Task: estimate the DFT (PBEsol) result for SrNi3O4 (Pm-3n).
Answer: atomic volume 10.5 Å³/atom

Q: What does TASK give for ZnMgSe2 (R3m)?
A: The reciprocal of the direction-averaged inverse hole effective mass is 0.504 m₀.

Q: What does r²SCAN+rVV10 give for CrSnInH6 (P-6m2)?
A: The electronic DOS in a window of about ±0.2 eV centered on the Fermi energy is 0.057 states/eV per atom, the spin polarization ratio near the Fermi energy is -59.78 % and the largest local spin magnetic moment μ_spin is 0.805 μ_B.

Q: What does DFT-LDA give for W2Ta (Fd-3m)?
A: The atomic volume is 16.7 Å³/atom.

Task: estimate the vdW-DF3-opt2 result for MoNb2ZrS8 (P3m1).
Answer: formation energy -1.22 eV per atom

Q: What does r²SCAN+rVV10 give for MgHf2Ni4Al (P-3m1)?
A: The calculated electronic band gap is 0.00 eV.

Task: estimate the vdW-DF-cx result for Au4ScCa3 (P4/mmm).
Answer: electronic DOS in a window of about ±0.2 eV centered on the Fermi energy 0.727 states/eV per atom

Task: estimate the DFT (PBEsol) result for Ti3Se4 (C2/m) (uniaxial [001] strain of +1.5%, laterally clamped).
Answer: average nearest-neighbor distance 2.543 angstrom, d_min(Ti–first shell) 2.517 angstrom and maximum first-shell bond length around titanium 2.756 angstrom

Q: What does r²SCAN+rVV10 give for VNbS2Se2 (P-3m1) (remark: without LO-TO splitting)?
A: The highest phonon wavenumber at q = 0 (without LO–TO splitting) is 404 cm-1.

Task: estimate the PBEsol+DMFT result for GaTi3Mn2S8 (R-3m) (using the Mn2Cr3GaS8 cell parameters).
Answer: largest local d moment surviving at long times in the paramagnet 4.220 μ_B and largest instantaneous d-shell magnetic moment 4.296 μ_B

Task: estimate the MACE-MPA-0 (machine-learned potential) result for silicon mononitride (Pnnm) (P = 8 GPa) (remark: doubtful: it relaxed to a cell whose proportions differ from the given one's by over 8%).
Answer: atomic volume 11.3 Å³/atom

Q: What does vdW-DF2 give for PtVSe3Te (Pm)?
A: The magnetization M is 0.17 μB per atom.

Q: What does HSE06 hybrid DFT give for EuCd2Sb2 (P-3m1) (remark: doubtful)?
A: The calculated electronic band gap is 0.23 eV.
Experimentally, it has a band gap of 0.52 eV (4 K, infrared transmission edge).

Q: What does DFT (PBEsol) give for Ni5Cr3 (Cmmm) (remark: doubtful)?
A: The magnetization M is 0.25 μB per atom.

Task: estimate the DFT (PBEsol) result for Al5NAs2Sb2 (Cm).
Answer: optical reflectance for 589 nm light 33.26 %, refractive index at 589 nm 3.676, extinction coefficient at 589 nm 0.410, refractive index at 193 nm 1.129 and extinction coefficient at 193 nm 2.410

Q: What does PBEsol+D3(BJ) give for SbSe2 (C2/m) ((001) biaxial strain, ε = +2%)?
A: The calculated direct gap Eg,dir is 0.832 eV.

Q: What does PBEsol+DMFT give for Ni2SSe2 (R-3m) (P = 1.5 GPa)?
A: The largest local d moment surviving at long times in the paramagnet is 0.146 μ_B, the largest instantaneous d-shell magnetic moment is 1.092 μ_B and the m*/m_band is 1.296.

Task: estimate the DD-r²SCANH result for Al3In3P4As2 (P3m1) ((0001) biaxial strain, ε = +3%).
Answer: calculated direct gap Eg,dir 1.798 eV

Q: What does DFT-LDA give for MoW2Ta3 (Cmmm) (remark: doubtful: it includes the strain energy of another functional's geometry)?
A: The formation energy is -0.13 eV per atom.

Q: What does GFN1-xTB (tight binding) give for GeSi2 (P-3m1) (+1.2% biaxial strain in the (0001) plane)?
A: The atomic volume is 23.1 Å³/atom.

Q: What does DFT (PBEsol) give for NbMn8Co3 (P3m1)?
A: The magnetization M is 0.31 μB per atom.

Q: What does r2SCAN meta-GGA give for Fe3Pt2Pd (Imma) (spins alternating (110) planes)?
A: The atomic volume is 13.9 Å³/atom.

Q: What does HSE06 hybrid DFT give for Pd2Pt2Ba2As3 (I-4m2)?
A: The atomic volume is 22.0 Å³/atom.

Task: estimate the vdW-DF3-opt2 result for Nb4Ta (I4/m).
Answer: electronic DOS in a window of about ±0.2 eV centered on the Fermi energy 1.489 states/eV per atom